Formula	Space group	Theory	Formation enthalpy [eV/atom]	lab value
Sr4CaTe5	I4/mmm	r2SCAN+rVV10	-2.01	-
MoTe2	P-6m2	r2SCAN+rVV10	-0.30	MoTe2 (P21/m): formation enthalpy -0.2902 eV/atom (powder, 298.15 K, quoted from O'Hare and Hope)
rocksalt PbTe	Fm-3m, No. 225	r2SCAN+rVV10	-0.49	formation enthalpy -70.6 kJ/mol (at 298 K)
Ba5(BO3)3(CN)	C222_1, No. 20	DFT-r2SCAN	-2.71	-